First-principles data

Calculations on FePt₃Pd₁₂ (P4/mmm, No. 123) (under 2.5 GPa) with DFT-r2SCAN yield a computed band gap of 0.0 eV. With DFT-HSE06, we obtain for MgHgTe₂ (C2/c, No. 15) a computed band gap of 1.5 eV. With SCAN0, we obtain for SrPbMgH₆ (P3m1, No. 156) (shear strain of +3.6% between the [0001] and [1-100] directions) a computed band gap of 3.0 eV. Calculations on As7PS12 (Pm) with B3LYP yield a computed band gap of 2.3 eV. Calculations on Au₂Cu₃NiGa₂ (Amm2, No. 38) (cell parameters taken from Au₂Cu₃NiSn₂) with DFT-r2SCAN yield a computed band gap of 0.0 eV. Calculations on FrK₂NbO₄ (I-42m, No. 121) with DFT-HSE06 yield a computed band gap of 5.1 eV. Calculations on Zr₄HfSiN₂ (P-6m2, No. 187) (+1.2% biaxial strain parallel to (0001)) with DFT-HSE06 yield a computed band gap of 0.0 eV. Calculations on C6H3I2NTe3 (P-1) with HSE06+D3(BJ) (remark: doubtful) yield a computed band gap of 0.2 eV. Calculations on W3Mo2Ru3 (Pm) (at 20 GPa) with M06-SX yield a computed band gap of 0.0 eV. In the lab, unstrained Bi2Sn2O7 (phase not stated) shows an optical gap of 2.75 eV (Tauc plot, hydrothermal powder, UV-vis diffuse reflectance). With DFT-r2SCAN, we obtain for γ-bismuth stannate ((110) biaxial strain, ε_∥ = +2%, ε_⊥ = 0) a computed band gap of 3.1 eV. Calculations on Al₂Ga₄SbPAs₄ (Cm, No. 8) with DFT-HSE06 yield a computed band gap of 1.4 eV. Calculations on TiSn₂S₃Se₃ (R3, No. 146) (uniaxially strained by -2% along [11-20]) with HSE06+D3 yield a computed band gap of 0.6 eV. Calculations on C₈H₁₀N₂ (P2₁/c, No. 14) (under 2 GPa) with optB88-vdW yield a computed band gap of 5.9 eV. With r²SCAN+D3(BJ), we obtain for ZnAl₂GeO₆ (P-3m1, No. 164) a computed band gap of 0.0 eV. In experiments on MoSe2 (2H, P63/mmc), the band gap is 1.09 eV (bulk). Calculations on 1T-molybdenum diselenide with vdW-DF-C09 yield a computed band gap of 0.0 eV. Measurements on unstrained Cu3AsS4 (Pmn21) find a band gap of 1.24 eV. Calculations on Cu₃AsS₄ (P-43m, No. 215) (-2.4% biaxial strain parallel to (001)) with HSEsol yield a computed band gap of 0.0 eV. Calculations on Fe2NiB3 (R32) with HISS yield a computed band gap of 0.0 eV. Calculations on CrGa (Pm-3m, No. 221) (uniaxially strained by -0.8% along [111]) with DFT-r2SCAN yield a computed band gap of 0.0 eV. Calculations on Pu₂Pt₂Ga (P4/mbm, No. 127) with HISS (remark: not the ground state) yield a computed band gap of 0.0 eV. With DFT-PBEsol, we obtain for NiIn₂O₄ (Imma, No. 74) (cell parameters taken from NiGa₂O₄) a computed band gap of 0.0 eV. Calculations on CdMoN2 (P63mc) (-1% uniaxial strain along [0001]) with DFT-PBEsol yield a computed band gap of 0.0 eV. Calculations on HfZrB₂ (P4/mmm, No. 123) with DFT-PBEsol yield a computed band gap of 0.0 eV. Calculations on Sr₃Mg₂As₄ (C2/m, No. 12) with DFT-PBEsol yield a computed band gap of 0.0 eV. Calculations on SrPd₅Ga₂ (Immm, No. 71) with DFT-HSE06 yield a computed band gap of 0.0 eV. Calculations on Pb₅Sn₂Se₇ (Immm, No. 71) (ordered, space group Immm, 48% unlike pairs) with DFT-HSE06 yield a computed band gap of 0.4 eV. With DFT-HSE06, we obtain for MgCdZn5O7 (R3m) a computed band gap of 2.0 eV. Experiment gives BiSCl (Pnma) a band gap of 1.9 eV (powder). Calculations on BiSCl (P3m1) with TASK yield a computed band gap of 2.7 eV. Calculations on Ti₆Ga₂O (Fm-3m, No. 225) with HISS+SOC yield a computed band gap of 0.4 eV. Calculations on VPtGa (Cmcm, No. 63) (uniaxially strained by -1.5% along [010]) with DFT-HSE06 yield a computed band gap of 0.0 eV. Calculations on C₁₆H₂₂O₈ (P-1, No. 2) (under 2 GPa) with GW (G0W0 from r²SCAN) yield a computed band gap of 5.2 eV. Calculations on NbV₂Ge₆ (C222, No. 21) with SOGGA yield a computed band gap of 0.0 eV. Experimentally, unstrained Ca3SiO (Imma) has a band gap of 0.87 eV (powder, diffuse reflectance). With evGW@r²SCAN, we obtain for Ca₃SiO (Imma, No. 74) (+2% strain along the [100] axis, no transverse cell relaxation) a computed band gap of 0.9 eV.